DFT results

Formula, Space group, System, Theory, Remark, Result, measured
Sn₂LaKO₆, "P4/mmm, #123", +1.2% uniaxial strain along [100], r2SCAN, -, strain-induced change in total energy 1.433 meV per atom; stress along the uniaxial loading direction (positive for tension) 3.083 GPa, -
Al₂MgO₄, "R3m, #160", -3.6% uniaxial strain along [11-20], PBEsol, -, strain-induced change in total energy 11.07 meV per atom; stress along the uniaxial loading direction (positive for tension) -10.56 GPa, -
Lu4ScIn5, P4/mmm, -, PBEsol, -, heat of formation -0.4 eV atom⁻¹, -
IrCr₃N, "Pm3̄m, #221", -, AM05, -, density of states N(E) averaged over approximately EF ± 0.2 eV 1.309 states/eV per atom; highest spin moment of any atom 0.000 μ_B, -
GaCoSc₂Ge, "C2/m, #12", -4.5% uniaxial strain along [100], r2SCAN, -, density of states N(E) averaged over approximately EF ± 0.2 eV 0.567 states/eV per atom; strain-induced change in total energy 17.20 meV per atom; stress along the uniaxial loading direction (positive for tension) -7.256 GPa, -
Cu₂OCl₂, "Fddd, #70", -, PBEsol+DMFT, -, largest lasting magnetic moment of any d shell in the paramagnetic regime 0.822 μ_B; largest instantaneous d-shell moment m_inst 0.919 μ_B, -
Sn, Cmcm, +1.5% biaxial strain in the (001) plane, r2SCAN, -, V/N 39 Å^3/atom, unstrained Sn (I41/amd): volume = 27.05 Å³/atom (diffraction)
Cu₂BaO₃, "Cmmm, #65", -, PET-OMat-S (machine-learned potential), -, V/N 15 Å^3/atom, -
Fe3B, I-42m, -, PBEsol, -, cell length a 8.429 Å; lattice parameter c 4.144 Å; theoretical density 8.046 g/cm³; mean distance to the closest neighbouring atom 2.110 Å; d_min(Fe–first shell) 2.093 Å; first-shell Fe bond distance (max.) 2.749 Å, "Fe3B (tetragonal, I-4): density = 7.3 g/cm³"
Ag₂CaBaAs₂, "P3̄m1, #164", -, HSE06, -, heat of formation -0.9 eV atom⁻¹, -
GaPd₆W, "P4/mmm, #123", "+2% biaxial strain in the (100) plane, other dimensions held", MACE-MPA-0 (machine-learned potential), -, strain-induced change in total energy 13.88 meV per atom; mean in-plane stress (negative in compression) 6.908 GPa, -
Cd₂SnFe₃, "P4/mmm, #123", -, PBEsol, doubtful, "MAE per atom (> 0 for easy axis) 0.025 meV per atom; MCA energy density (+ easy axis, − easy plane) 0.263 MJ/m³", -
AlNi₂Hf₂As, "I4̄2d, #122", +1% uniaxial strain along [001], r²SCAN+rVV10, -, V/N 17 Å^3/atom, -
MgSnZn2O4, Pmm2, -, PBEsol, -, V/N 14 Å^3/atom, -
Cd₃Fe₄Ge, "P4/mmm, #123", -, HSE06, doubtful: it relaxed to a cell whose proportions differ from the given one's by over 8%, V/N 17 Å^3/atom, -
C2H8CdI2N4Se2, P21/c, -, SG4, -, conduction-band effective mass 0.72 m₀, -
CoTaGe₂, "P4/nmm, #129", -, HSEsol, -, V/N 14 Å^3/atom, -
InPd₂Zn, "Fm3̄m, #225", -, PBEsol, -, elastic stiffness coefficient c44 62.60 GPa; νH 0.430, -
MgNi₇, "Fm3̄m, #225", "+1% biaxial strain in the (001) plane, other dimensions held", PET-OMat-S (machine-learned potential), -, strain-induced change in total energy 2.523 meV per atom; mean in-plane stress (negative in compression) 3.500 GPa, -
Sn₄MgSe₅, "I4/m, #87", -, r2SCAN, -, V/N 26 Å^3/atom, -
Pt3Pd2Cu, P-3m1, at 6 GPa, PBEsol, -, V/N 14 Å^3/atom, -
CuPdTi₂Hf₂, "Cmmm, #65", -2.4% biaxial strain in the (001) plane, r2SCAN, -, cell length a 4.237 Å; lattice constant b 10.89 Å; lattice parameter c 4.422 Å; theoretical density 10.14 g/cm³; mean distance to the closest neighbouring atom 2.744 Å; d_min(Cu–first shell) 2.728 Å, -
Be₄Hg₂S₃Se₃, "P3m1, #156", -, PBEsol, -, heat of formation -0.6 eV atom⁻¹, -
Al₂Ga₃N₄P, "Cm, #8", -, PBEsol, -, cell length a 10.86 Å; lattice constant b 3.285 Å; lattice parameter c 8.041 Å; theoretical density 4.698 g/cm³; mean distance to the closest neighbouring atom 1.968 Å; interaxial angle β in the conventional cell 120.3 degrees, -
3R-Lu₂CCl₂, -, at 3 GPa, r²SCAN+D4, -, mh* (harmonic average over directions) 0.931 m₀, -
MnSTe, "F4̄3m, #216", -, r2SCAN, -, aggregate compressional wave velocity VP 4.317 km s⁻¹; transverse elastic wave velocity in the polycrystal 2.405 km s⁻¹; θD from the mean sound velocity 297.2 K, -
TiRuNi3Al3, Amm2, -, LDA, -, calculated E_gap 0.0 eV, -
PbZr₂B, "R3̄m, #166", on the lattice of Zr2GaB, HSE06, -, calculated E_gap 0.0 eV, -
IrFeNb₄Ta₂, "Pm, #6", -, r2SCAN, -, V/N 17 Å^3/atom, -
HgCaPH, "R3̄m, #166", -, MACE-MPA-0+D3(BJ) (machine-learned potential), -, heat of formation -0.5 eV atom⁻¹, -
CBrAs, "R3m, #160", -, PET-OMat-S+D3(BJ) (machine-learned potential), -, V/N 29 Å^3/atom, -
PdPt₂La₃Mg₃, "P6̄2m, #189", -, PBEsol+SOC, -, density of states N(E) averaged over approximately EF ± 0.2 eV 0.748 states/eV per atom, -